r²SCAN predicts that Tl4ScIn3S8 [Cc] has a formation energy per atom of -0.87 eV atom⁻¹.

optB86b-vdW predicts that Nb$_{5}$Na$_{6}$SbF$_{36}$ [P1, triclinic] has a formation energy per atom of -3.08 eV atom⁻¹.

r2SCAN+U+rVV10 gives beta-MoFeO4 [C2/m] a formation energy per atom of -1.82 eV atom⁻¹. As measured, MoFeO4 (C2/m) has a formation enthalpy of -1060 kJ/mol (298 K, Kubaschewski's thermochemical tables).

r2SCAN+rVV10 predicts that Ac$_{11}$RaSb$_{4}$Te$_{8}$ [P$\bar{3}$m1, trigonal] has a formation energy per atom of -1.72 eV atom⁻¹.

r²SCAN predicts that TiC$_{2}$O$_{6}$ [R$\bar{3}$, rhombohedral] has a formation energy per atom of -1.96 eV atom⁻¹.

r²SCAN gives the molybdenum nitride Mo$_{5}$N$_{3}$ [P6$_{3}$/mmc, hexagonal] a formation energy per atom of -0.38 eV atom⁻¹.

r²SCAN gives Zr$_{2}$HfGeO$_{8}$ [I$\bar{4}$2m, tetragonal] a formation energy per atom of -3.28 eV atom⁻¹.

HSE predicts that Sc$_{16}$PoTe$_{8}$S$_{15}$ [Cmm2, orthorhombic] has a formation energy per atom of -1.83 eV atom⁻¹.